Calculated properties

According to DFT-PBEsol, wolframite-type MgWO4 (space group P2/c) (+0.5% biaxial strain in the (001) plane) has a calculated smallest direct gap of 3.401 eV. Experiment gives unstrained MgWO4 (wolframite, monoclinic, P2/c) a band gap of 4.06 eV.
According to hybrid DFT (HSE06), Re3Si (space group Pm-3n) has a volume of 14 Å³/atom.
At the DFT-PBEsol level, Pt4PdCo2 (space group I4mm) shows a volume of 14 Å³/atom.
At the PET-MAD-S 1.6 (machine-learned potential) level, Sb7GaP2As6 (space group Pmm2) (remark: doubtful: it relaxed to a cell whose proportions differ from the given one's by over 8%) shows an energy of formation of 0.2 eV/atom.
According to DFT (r2SCAN), Pb5S2SeTe2 (space group I4mm) (under biaxial strain of +1% in the (110) plane) has a mean electron mass of 0.57 m_e.
According to DFT-PBEsol, Ba4SbAsBr2 (space group I-4m2) has an elastic constant C33 of 45.29 GPa, an elastic constant C44 of 10.08 GPa, a Poisson's ratio (Hill average) of 0.252, a longitudinal speed of sound in a polycrystal of 3.144 km/s, a transverse speed of sound in a polycrystal of 1.810 km/s and an elastic Debye temperature of 176.8 K.
At the DFT-PBEsol level, Sn2AuNi3 (space group P3m1) (remark: doubtful) shows an energy relative to the P6/mmm order with 67% unlike pairs of -27.01 meV/atom.
At the DFT-PBEsol level, Bi2BaO6 (space group P-31m) shows a lowest optical phonon at the zone centre (negative if imaginary) of 84.84 cm⁻¹.